According to r2SCAN0+SOC, SnPtS2Te2 [Pm] has a calculated largest energy gap near the Fermi level of 1.103 eV and a calculated E_gap (HOMO-LUMO) of 1.103 eV.
At the N12-SX level, a neutral Cu vacancy in a sheet of CrCu₂S₄ (28-atom supercell) shows a largest atomic spin magnetic moment of 0.092 μB.
According to TASK, the (101) face of tetragonal copper aluminium diselenide [#84] (16.7 Å slab) has an ionization potential of 5.76 eV.
According to HSE06, the (110) face of monoclinic Nb₆CP₂ [#12] (9.5 Å slab) has a vacuum work function of 3.64 eV.
At the r2SCAN level, Bi replacing Sn (site 2 of 2) in monoclinic Sn₄MgTe₅ [#12] (substituted fraction x = 1/12) (remark: doubtful: it includes the strain energy of another functional's geometry) shows an energy of substitution of 0.73 eV.
According to PET-OMat-S+D3(BJ) (machine-learned potential), Sb2S2Te [R-3m] (remark: without LO-TO splitting) has a highest-frequency Γ mode without LO–TO splitting of 233 cm^-1.
According to PBEsol, the (100) face of tetragonal GaRh₃ [#139] (5.7 Å slab) has a density of states within about 0.2 eV of the Fermi energy of 1.212 states/eV per atom.
According to PBEsol, rhombohedral Sn₂Ag₄Se₅ [#166] has a C33 of 91.11 GPa, a C44 of 9.69 GPa, a polycrystalline Poisson's ratio ν (Hill average) of 0.413, a longitudinal sound speed in the polycrystalline material of 3.354 km/s, a shear sound speed (polycrystalline) of 1.294 km/s and a Θ_D (elastic) of 150.7 K.
At the PBEsol level, monoclinic Cu₂NiCo₄ [#12] shows a calculated VBM–CBM gap of 0.00 eV.
At the r2SCAN+rVV10 level, the (100) face of tetragonal Hg₅Mn₂ [#127] (9.7 Å slab) shows a vacuum work function of 4.14 eV.
At the r2SCAN+D3(BJ) level, orthorhombic GaBiO₃ [#62] shows a ΔE_f of -1.68 eV atom⁻¹.
According to BEEF-vdW, the (111) surface of Ti6Al2C [Fm-3m] (18.9 Å film) has a density of states within about 0.2 eV of the Fermi energy of 1.291 states/eV per atom, a near-E_F spin polarization of -4.45 % and a largest atomic spin magnetic moment of 0.490 μB.
At the PBEsol level, Sn replacing Al in monoclinic Pb₂AlZr₅ [#15] (substituted fraction x = 1/4) shows an energy of substitution of -0.49 eV.
According to PBE0-1/3, Mn replacing Ga (site 3 of 4) in monoclinic Ga₄InN₅ [#8] (substituted fraction x = 1/12) (remark: doubtful) has a calculated largest energy gap near the Fermi level of 2.890 eV and a calculated E_gap (HOMO-LUMO) of 2.890 eV. In experiments on Ga4InN5 (alloy, P63mc), the band gap is 2.66 eV (film, 45 nm, band-edge photoluminescence peak).
At the MACE-MPA-0 (machine-learned potential) level, theta-aluminum oxide [#12] shows a ΔE_f of -3.16 eV atom⁻¹. When Al2O3 (rhombohedral, R-3c) is measured, the formation enthalpy is -1675.7 kJ/mol (298 K).
At the HSE06 level, the (001) face of monoclinic AgRbS₃ [#15] (7.0 Å slab) shows an ionization potential of 4.95 eV.
According to r2SCAN+rVV10, Si replacing Bi in monoclinic AlBi₂ScO₆ [#14] (substituted fraction x = 1/8) (remark: doubtful: differences from other cells or methods may come from unequal k-meshes, smearings or other settings) has a largest atomic spin magnetic moment of 0.171 μB.
At the r2SCAN level, cubic Ta₄Li₃KO₁₂ [#204] shows a calculated largest energy gap near the Fermi level of 3.502 eV and a calculated E_gap (HOMO-LUMO) of 3.502 eV.
According to r2SCAN+rVV10, I substituting for S (site 3 of 3) in HfS3 [P21/m] (1 in 24) (remark: doubtful) has a calculated largest energy gap near the Fermi level of 0.574 eV. As measured, undoped HfS3 (ZrSe3 type, P21/m) has an optical gap of 1.95 eV (diffuse reflectance spectroscopy).
At the HSE06 level, Cd replacing Co (14-fold site) in antiperovskite tetracobalt nitride (dopant: Cd, 6.25%) shows a density of states within about 0.4 eV of the Fermi energy of 0.200 states/eV per atom, a near-E_F spin polarization of -42.98 %, a total spin magnetic moment of the cell of 26.74 μB and a largest atomic spin magnetic moment of 1.953 μB.
According to vdW-DF2, a neutral Zr-on-Co antisite defect in cubic Co₄ZrMg [#216] (24-atom supercell) has a density of states within about 0.4 eV of the Fermi energy of 1.177 states/eV per atom, a near-E_F spin polarization of -33.45 %, a total spin magnetic moment of the cell of 8.984 μB and a largest atomic spin magnetic moment of 0.886 μB.
At the PBEsol level, monoclinic Sc₈C₂O [#12] (remark: without LO-TO splitting) shows a highest-frequency Γ mode without LO–TO splitting of 518 cm^-1.
At the PBEsol level, a neutral Se vacancy (site 2 of 4) in orthorhombic Zn₅Hg₂Se₇ [#44] (28-atom supercell) shows a calculated largest energy gap near the Fermi level of 0.780 eV and a calculated E_gap (HOMO-LUMO) of 0.780 eV.
According to PBEsol, a neutral Pt vacancy in tetragonal Pt₂FeTa [#123] (32-atom cell, chemical potentials of the pure elements) has an E_f of 2.88 eV.